crystal	symmetry	case	experiment	method	result
Li<sub>3</sub>Mg<sub>3</sub>Ge<sub>2</sub>Si	P-62m, no. 189	-	-	PBE	magnetization M 0.00 Bohr magnetons per atom
NiGeTe	Pca2<sub>1</sub>, no. 29	-	-	r2SCAN, from the Fermi surface	average plasma frequency 1.71 eV
cotunnite hafnia	-	-	HfO2 (phase not stated): density 10.2 g/cm³, cohesive energy 7.815 eV per atom (heats of formation)	r²SCAN	volumetric mass density 11.76 g/cm3; cohesive energy of the solid 7.70 eV/atom
YRe<sub>2</sub>B<sub>2</sub>	Fddd, no. 70	no spin	-	r²SCAN	bulk elastic modulus 203 GPa
Na<sub>2</sub>IrP	P4/nmm, no. 129	-	-	r²SCAN	mean atomic volume 23.4 Å³/atom
CuSn<sub>2</sub>P<sub>2</sub>	R-3m, no. 166	-	-	PBE	formation energy per atom 0.07 eV/atom
AuAlSiTe<sub>4</sub>	C2, no. 5	-	-	r2SCAN+rVV10	formation energy per atom -0.20 eV/atom
NiMnCl<sub>4</sub>	P2/m, no. 10	-	-	PBE	formation energy per atom -0.88 eV/atom
Cr<sub>2</sub>Fe<sub>3</sub>Ni<sub>9</sub>P<sub>7</sub>	P-6, no. 174	-	-	the learned potential PET-OMATPES (at r2SCAN's structures)	formation energy calculated with a machine-learned force field (MLFF) -0.506 eV/atom; ML-potential energy difference with respect to the mixture or the alternative candidate 13 meV atom⁻¹; machine-learned force field (MLFF) pressure in the DFT-optimised unit cell 0.5 GPa
chalcopyrite CdGeAs2	I-42d	-	formation enthalpy -64.8 kJ/mol	r²SCAN	formation energy per atom -0.15 eV/atom
Ba<sub>5</sub>Ti<sub>3</sub>O<sub>11</sub>	Amm2, no. 38	-	-	r²SCAN	formation energy per atom -3.31 eV/atom
stishovite (silica)	P4<sub>2</sub>/mnm, no. 136	-	optical gap 8.75 eV (single crystal, 290 K, optical absorption threshold)	GW (G₀W₀@r2SCAN)	calculated energy band gap 9.14 eV